r2SCAN meta-GGA gives the (010) surface of B33 HfNi (Cmcm) (no spin) a work function of 4.0 eV.
r2SCAN meta-GGA gives the (01-1) surface of Ag2CdSnTe3S (P1) a surface energy of 0.3 J/m2.
G₀W₀@HSE06 gives Ba3PbCl8 (No. 6) a least direct gap by G0W0 from HSE06 of 6.64 eV and an excess of the least direct gap over the band gap by G0W0 from HSE06 of 0.18 eV.
r2SCAN+Gutzwiller predicts that Ti3SiN2 (P63/mmc) has a mass enhancement by the Gutzwiller approximation of 1.07 and a root-mean-square local moment along one axis by the Gutzwiller approximation, on the most magnetic site of 1.518 μB.
r2SCAN meta-GGA gives Ta2MoRe (No. 225) a magnetic moment of 0.0 μB/atom.
r2SCAN meta-GGA predicts that Ca4CuIn12 (No. 229) has a density of 6.23 g/cm³, an energy above competing phases of 54 meV/atom, a cohesive energy of 2.79 eV/atom and a states at Fermi level of 0.44 per eV per atom.
r2SCAN+rVV10 gives AgZn2InTe4 (I-4) a shear modulus of 19 GPa and a Young's modulus of 50 GPa.
diffusion Monte Carlo on cohesion (with LDA's fixed nodes) predicts that Ba(BrO3)2 (No. 43) has a cohesive energy by diffusion Monte Carlo of 2.98 eV per atom.
r2SCAN meta-GGA gives Cs2Li3GaO4 (Ibam) a shear modulus of 28 GPa and a Young's modulus of 71 GPa.
r2SCAN+rVV10 gives AlAs a density of 3.72 g/cm³, an energy above competing phases of -608 meV/atom and a cohesive energy of 4.01 eV/atom. In the lab, AlAs (F-43m) shows a density of 3.7 g/cm³ and a cohesive energy of 3.78 eV per atom (bulk 3D crystal).
r2SCAN meta-GGA gives Sc3IrC4 (C2/m) a magnetic moment of 0.0 μB/atom.
r2SCAN+rVV10 predicts that Tl2SnSb2S6 (P-3) has a formation energy of -0.4 eV/atom.
r2SCAN+U gives inverse spinel CoFe2O4 (No. 74) a shear modulus of 72 GPa and a Young's modulus of 192 GPa.
r2SCAN meta-GGA predicts that BaCa2P2 (No. 164) has a volume of 31 Å³/atom.
a photovoltaic cell's simulation (drift-diffusion, with HSE06's gap and AMSET on r2SCAN's bands) predicts that Ga2SiTe (No. 122) has a cell efficiency under the laser at 520 nm of 31.3 %, a fill factor under the laser at 520 nm of 82 %, a short-circuit current per watt under the laser at 520 nm of 417 mA/W and an open-circuit voltage under the laser at 520 nm of 0.91 V.
r2SCAN meta-GGA gives the (102) surface of Fe3GaAl2 (P4/mmm) a surface energy of 1.6 J/m2.
HSE06 hybrid DFT gives Ca3AlAs3 (No. 62) a calculated band gap of 1.4 eV.
r2SCAN meta-GGA predicts that Bi3IrO7 (Cmcm) has a bulk modulus of 150 GPa.
a test of r2SCAN+U's magnetic order (no splitting calculated) gives MgV2O2F6 (No. 1) (remark: not an altermagnet) a mean altermagnetic splitting in HSE06 of 0.000 eV.
r2SCAN meta-GGA gives Cu3Mo2O9 (No. 2) a magnetic moment of 0.0 μB/atom.
r2SCAN meta-GGA predicts that the (100) surface of ZnBeO2 (No. 33) has a surface energy of 1.2 J/m2.
HSE06 hybrid DFT gives Ga2SiSe (No. 122) a calculated least direct gap of 1.84 eV and a calculated band gap with spin-orbit coupling of 1.67 eV.
GW (G₀W₀@r2SCAN) predicts that stillwellite-type SrBPO5 has a calculated band gap of 8.9 eV.
r2SCAN meta-GGA gives AlCr2S4 (No. 227) (remark: the magnetic order is undecided) a largest atomic moment of 3.08 μB, a magnetisation of 0.63 T, a size of the spin polarisation at Fermi level of 85 % and a lead of parallel spins over the best other order of 1 meV per magnetic atom.
r2SCAN meta-GGA gives ordered In0.25Al0.75As (No. 215) a bulk modulus of 71 GPa.
r2SCAN meta-GGA predicts that K4Hf5O12 (No. 164) has a volume of 14 Å³/atom.
r2SCAN meta-GGA gives half-Heusler LiCdAs (F-43m) a shear modulus of 34 GPa and a Young's modulus of 84 GPa.
r2SCAN meta-GGA gives Ta2V3C4 (C2/m) a shear modulus of 166 GPa and a Young's modulus of 412 GPa.
r2SCAN+rVV10 predicts that the (0001) surface of Ge2Sb2Se5 (No. 164) has an ionization potential of 5.3 eV.
r2SCAN meta-GGA gives BaPdGe3 (No. 107) a magnetic moment of 0.0 μB/atom.
r2SCAN+U predicts that MnTiO3 (Pnma) has a volume of 10 Å³/atom. Measurements on MnTiO3 (R-3) find a volume of 10.89 Å³/atom (diffraction).
r2SCAN meta-GGA predicts that Sc3Se2 (Pnma) has a bulk modulus of 89 GPa.